DFT results

- GaP: r2SCAN lattice thermal conductivity at room temperature, averaged over x, y and z 102.9 W/(m K), mean phonon thermal conductivity κ_ph at room temperature, excluding phonon-isotope scattering 114.3 W/(m K) [experimental value: thermal conductivity = 110 W/(m K) (zincblende, 298 K)]
- PdO2 (P63mc), (0001) in-plane biaxial strain of +1%: PET-OMat-S+D3(BJ) (machine-learned potential) lattice thermal conductivity at room temperature, averaged over x, y and z 161.7 W/(m K), basal-plane (⊥ c) lattice thermal conductivity at room temperature 240.7 W/(m K), κ_L along the c axis at room temperature 3.854 W/(m K), mean phonon thermal conductivity κ_ph at room temperature, excluding phonon-isotope scattering 195.9 W/(m K)
- β-Si3N4 (P63/m), -1% uniaxial strain along [0001]: PET-OMat-S (machine-learned potential) lattice thermal conductivity at room temperature, averaged over x, y and z 153.3 W/(m K), basal-plane (⊥ c) lattice thermal conductivity at room temperature 107.0 W/(m K), κ_L along the c axis at room temperature 245.8 W/(m K), mean phonon thermal conductivity κ_ph at room temperature, excluding phonon-isotope scattering 160.1 W/(m K) [experimental value: unstrained Si3N4 (P63/m): thermal conductivity = 69 W/(m K) (in the basal plane, 300 K); unstrained Si3N4 (β, P63/m): thermal conductivity = 0.3 W/(cm K) (ceramic, 298 K, hot-pressed), thermal conductivity = 180 W/(m K) (along c, from thermal diffusivity)]
- ZrSnS4 (P-3m1), superlattice with 1/1 periodicity: r²SCAN+D3(BJ) lattice thermal conductivity at room temperature, averaged over x, y and z 11.38 W/(m K), basal-plane (⊥ c) lattice thermal conductivity at room temperature 15.95 W/(m K), mean phonon thermal conductivity κ_ph at room temperature, excluding phonon-isotope scattering 11.63 W/(m K)
- Sr3N2 (R-3c): PET-OMAD-S (machine-learned potential) lattice thermal conductivity at room temperature, averaged over x, y and z 2.681 W/(m K), basal-plane (⊥ c) lattice thermal conductivity at room temperature 2.498 W/(m K), κ_L along the c axis at room temperature 3.048 W/(m K), mean phonon thermal conductivity κ_ph at room temperature, excluding phonon-isotope scattering 2.685 W/(m K)
- MgZn2O3 (I-4m2), (110) in-plane biaxial strain of -0.75%: PET-MAD-S 1.6 (machine-learned potential) lattice thermal conductivity at room temperature, averaged over x, y and z 35.41 W/(m K), basal-plane (⊥ c) lattice thermal conductivity at room temperature 39.39 W/(m K), mean phonon thermal conductivity κ_ph at room temperature, excluding phonon-isotope scattering 38.53 W/(m K)
- zinc-blende CdSe: PBEsol lattice thermal conductivity at room temperature, averaged over x, y and z 9.187 W/(m K), mean phonon thermal conductivity κ_ph at room temperature, excluding phonon-isotope scattering 9.538 W/(m K) [experimental value: CdSe (P63mc): thermal conductivity = 9 W/(m K) (300 K, approximate)]
- Si4GeC3 (P-43m): PBEsol (remark: metallic, and in good metals electrons carry most of the heat; the lattice part leaves out scattering by electrons, so may be too high) lattice thermal conductivity at room temperature, averaged over x, y and z 68.35 W/(m K), mean phonon thermal conductivity κ_ph at room temperature, excluding phonon-isotope scattering 80.82 W/(m K)